{"formula": "C3MgN6Zn2", "sg": "C2/m, no. 12", "xc": "GGA-PBEsol", "remark": "doubtful: it relaxed to a cell whose proportions differ from the given one's by over 8%", "longitudinal speed of sound in a polycrystal [km/s]": 6.577, "transverse speed of sound in a polycrystal [km/s]": 2.861, "elastic Debye temperature [K]": 437.8}
{"formula": "CdFeSn", "sg": "P4/nmm, no. 129", "xc": "rVV10", "longitudinal speed of sound in a polycrystal [km/s]": 3.411, "transverse speed of sound in a polycrystal [km/s]": 1.698, "elastic Debye temperature [K]": 207.3}
{"formula": "Ba3SrBr4I4", "sg": "I4mm", "xc": "GGA-PBEsol", "longitudinal speed of sound in a polycrystal [km/s]": 2.646, "transverse speed of sound in a polycrystal [km/s]": 1.157, "elastic Debye temperature [K]": 117.9}
{"formula": "In2Ir", "sg": "Fm-3m, no. 225", "xc": "PET-OMAD-S (machine-learned potential)", "longitudinal speed of sound in a polycrystal [km/s]": 3.716, "transverse speed of sound in a polycrystal [km/s]": 1.672, "elastic Debye temperature [K]": 202.8}
{"formula": "B2IrMn2", "sg": "Cmmm, no. 65", "xc": "GGA-PBEsol", "longitudinal speed of sound in a polycrystal [km/s]": 6.533, "transverse speed of sound in a polycrystal [km/s]": 3.720, "elastic Debye temperature [K]": 584.4}
{"formula": "AuLiTlY", "sg": "F-43m, no. 216", "xc": "vdW-DF", "longitudinal speed of sound in a polycrystal [km/s]": 3.235, "transverse speed of sound in a polycrystal [km/s]": 1.674, "elastic Debye temperature [K]": 200.5}
{"formula": "Ga3In3PSb5", "sg": "Cm, no. 8", "xc": "GGA-PBEsol", "longitudinal speed of sound in a polycrystal [km/s]": 3.852, "transverse speed of sound in a polycrystal [km/s]": 2.129, "elastic Debye temperature [K]": 227.8}
{"formula": "TiMnRhGe", "sg": "F-43m", "xc": "DFT-LDA", "longitudinal speed of sound in a polycrystal [km/s]": 6.520, "transverse speed of sound in a polycrystal [km/s]": 3.466, "elastic Debye temperature [K]": 495.9}
{"formula": "RhV7", "sg": "Im-3m, no. 229", "xc": "MACE-MPA-0 (machine-learned potential)", "longitudinal speed of sound in a polycrystal [km/s]": 6.290, "transverse speed of sound in a polycrystal [km/s]": 2.892, "elastic Debye temperature [K]": 407.9}
{"formula": "BN", "sg": "F-43m", "xc": "r2SCAN meta-GGA", "longitudinal speed of sound in a polycrystal [km/s]": 16.29, "transverse speed of sound in a polycrystal [km/s]": 10.73, "elastic Debye temperature [K]": 1935, "expt.": "longitudinal speed of sound 16420 m/s (zinc blende, average calculated from measured elastic moduli), transverse speed of sound 10780 m/s, or 10.78 km/s (zincblende, orientational average, from measured elastic moduli), Debye temperature 1860 K (calorimetric, T→0 limit from published cryogenic heat capacities)"}
{"formula": "MnPd2Pt", "sg": "P4/mmm, no. 123", "xc": "GGA-PBEsol", "longitudinal speed of sound in a polycrystal [km/s]": 4.816, "transverse speed of sound in a polycrystal [km/s]": 2.464, "elastic Debye temperature [K]": 338.5}
{"formula": "Au3Cr", "sg": "Pm-3m, no. 221", "xc": "GGA-PBEsol", "remark": "not the ground state", "longitudinal speed of sound in a polycrystal [km/s]": 3.521, "transverse speed of sound in a polycrystal [km/s]": 1.411, "elastic Debye temperature [K]": 186.7}
{"formula": "BCo2", "sg": "C2/m, no. 12", "xc": "GGA-PBEsol", "longitudinal speed of sound in a polycrystal [km/s]": 6.968, "transverse speed of sound in a polycrystal [km/s]": 3.430, "elastic Debye temperature [K]": 560.7}
{"formula": "Ag8InSn3", "sg": "Imm2, no. 44", "xc": "GGA-PBEsol", "longitudinal speed of sound in a polycrystal [km/s]": 3.596, "transverse speed of sound in a polycrystal [km/s]": 1.642, "elastic Debye temperature [K]": 207.1}
{"formula": "As3Ga3InN", "sg": "Pm, no. 6", "xc": "PET-OMAD-S (machine-learned potential)", "longitudinal speed of sound in a polycrystal [km/s]": 4.766, "transverse speed of sound in a polycrystal [km/s]": 2.669, "elastic Debye temperature [K]": 322.6}
{"formula": "Ag2Cu6Ge", "sg": "Imm2, no. 44", "xc": "GGA-PBEsol", "longitudinal speed of sound in a polycrystal [km/s]": 4.462, "transverse speed of sound in a polycrystal [km/s]": 1.918, "elastic Debye temperature [K]": 274.0}
{"formula": "CoPdPt2Ni4Ge2Si2", "sg": "I4mm", "xc": "GGA-PBEsol", "longitudinal speed of sound in a polycrystal [km/s]": 5.220, "transverse speed of sound in a polycrystal [km/s]": 2.404, "elastic Debye temperature [K]": 347.1}
{"formula": "AuCuPd8", "sg": "Cmmm, no. 65", "xc": "GGA-PBEsol", "longitudinal speed of sound in a polycrystal [km/s]": 4.558, "transverse speed of sound in a polycrystal [km/s]": 1.992, "elastic Debye temperature [K]": 274.6}
{"formula": "OSr3Zn", "sg": "Pm-3m, no. 221", "xc": "MACE-MPA-0 (machine-learned potential)", "longitudinal speed of sound in a polycrystal [km/s]": 3.878, "transverse speed of sound in a polycrystal [km/s]": 2.367, "elastic Debye temperature [K]": 256.6}
{"formula": "Cu2Ge4Sb5As", "sg": "Cm", "xc": "GGA-PBEsol", "longitudinal speed of sound in a polycrystal [km/s]": 4.043, "transverse speed of sound in a polycrystal [km/s]": 2.144, "elastic Debye temperature [K]": 239.7}
{"formula": "Al4As3P", "sg": "Amm2, no. 38", "xc": "GGA-PBEsol", "longitudinal speed of sound in a polycrystal [km/s]": 6.197, "transverse speed of sound in a polycrystal [km/s]": 3.477, "elastic Debye temperature [K]": 409.8}
{"formula": "As3Mg2Sb", "sg": "C2, no. 5", "xc": "GGA-PBEsol", "longitudinal speed of sound in a polycrystal [km/s]": 3.582, "transverse speed of sound in a polycrystal [km/s]": 1.849, "elastic Debye temperature [K]": 210.7}
{"formula": "B3W2", "sg": "Imm2, no. 44", "xc": "GGA-PBEsol", "longitudinal speed of sound in a polycrystal [km/s]": 6.921, "transverse speed of sound in a polycrystal [km/s]": 4.162, "elastic Debye temperature [K]": 644.6}
{"formula": "AuCoPd2", "sg": "P4/mmm, no. 123", "xc": "GGA-PBEsol", "longitudinal speed of sound in a polycrystal [km/s]": 4.578, "transverse speed of sound in a polycrystal [km/s]": 2.195, "elastic Debye temperature [K]": 303.1}
{"formula": "CuInSb", "sg": "F-43m, no. 216", "xc": "PET-OMat-S (machine-learned potential)", "longitudinal speed of sound in a polycrystal [km/s]": 3.119, "transverse speed of sound in a polycrystal [km/s]": 0.985, "elastic Debye temperature [K]": 117.6}
{"formula": "Al2BN2P", "sg": "Imm2, no. 44", "xc": "GGA-PBEsol", "longitudinal speed of sound in a polycrystal [km/s]": 10.22, "transverse speed of sound in a polycrystal [km/s]": 5.848, "elastic Debye temperature [K]": 866.7}
{"formula": "BeCd4MgS2Se4", "sg": "Cm, no. 8", "xc": "GGA-PBEsol", "longitudinal speed of sound in a polycrystal [km/s]": 4.069, "transverse speed of sound in a polycrystal [km/s]": 1.935, "elastic Debye temperature [K]": 222.9}
{"formula": "Ag4AlGaPd4", "sg": "Cmmm, no. 65", "xc": "GGA-PBEsol", "longitudinal speed of sound in a polycrystal [km/s]": 4.564, "transverse speed of sound in a polycrystal [km/s]": 2.229, "elastic Debye temperature [K]": 301.2}
{"formula": "Ag4V", "sg": "C2/m, no. 12", "xc": "r2SCAN meta-GGA", "longitudinal speed of sound in a polycrystal [km/s]": 4.068, "transverse speed of sound in a polycrystal [km/s]": 2.028, "elastic Debye temperature [K]": 263.4}
{"formula": "Al4Ca2S7Se", "sg": "Pm, no. 6", "xc": "GGA-PBEsol", "longitudinal speed of sound in a polycrystal [km/s]": 5.329, "transverse speed of sound in a polycrystal [km/s]": 3.046, "elastic Debye temperature [K]": 361.7}
{"formula": "AgNi4Sn", "sg": "F-43m, no. 216", "xc": "MACE-MPA-0 (machine-learned potential)", "longitudinal speed of sound in a polycrystal [km/s]": 4.486, "transverse speed of sound in a polycrystal [km/s]": 2.125, "elastic Debye temperature [K]": 299.2}
{"formula": "CoCu7", "sg": "Fmmm, no. 69", "xc": "GGA-PBEsol", "longitudinal speed of sound in a polycrystal [km/s]": 5.275, "transverse speed of sound in a polycrystal [km/s]": 2.631, "elastic Debye temperature [K]": 392.8}